Calculated properties

We ran HSE06 hybrid DFT on Al2CS in No. 166 and found that its theoretical minimum direct band gap is 1.608 eV.
We ran r2SCAN meta-GGA on Pb2Cr3As2O2 in No. 119 (-3% (001) biaxial strain, out-of-plane dimension fixed) (remark: doubtful: it relaxed to a cell whose proportions differ from the given one's by over 8%) and found that its total magnetic moment per atom is 0.36 μB/atom.
When C7H5P in Pc (at 1 GPa) is calculated with HSE06+D3, the d_max from C to its first coordination shell is 1.424 Å and the change in cell volume is -9.473 %.
We ran AM05 on HfZrW2C4 in P2/m and found that its theoretical bandgap energy is 0.00 eV.
We ran r²SCAN+D3(BJ) on Hf2Sn3Se10 in C2/m and found that its unit cell dimension a is 14.03 Å, its unit cell dimension b is 3.786 Å, its c lattice constant is 14.75 Å, its density is 6.374 g/cm³, its mean nearest-neighbor separation is 2.683 Å and its angle β between the conventional lattice vectors a and c is 92.02 deg.
We ran r²SCAN+D3(BJ) on niobium(IV) selenide in No. 194 and found that its cell volume per atom is 21.7 Å³/atom. Measurements on NbSe2 (P-6m2) find a volume of 22.24 Å³/atom (diffraction).
When monoclinic RbCN in Cc (at 0.5 GPa) is calculated with PET-OMAD-S (machine-learned potential), the cell volume per atom is 24.9 Å³/atom.
When CsGdTe2 in No. 194 is calculated with r2SCAN meta-GGA, the E_f is -1.64 eV atom⁻¹.
We ran r2SCAN meta-GGA on Mg2HgZnS4 in No. 160 (10% unlike-species pairs, R3m ordering) and found that its cell volume per atom is 22.7 Å³/atom.
When Mn2IrCo2CuAl2 in No. 115 (67% unlike-species pairs, P-4m2 ordering) is calculated with vdW-DF2, the total magnetic moment per atom is 0.99 μB/atom.
When stannous oxide in No. 31 (-1.5% (100) biaxial strain, out-of-plane dimension fixed) is calculated with LDA (VWN), the theoretical bandgap energy is 1.25 eV. Experiment gives unstrained SnO (P4/nmm) a band gap of 0.7 eV.
We ran MACE-MPA-0 (machine-learned potential) on MgZnBi4Se8 in R3m (remark: without LO-TO splitting) and found that its top zone-centre optical mode is 195 cm-1.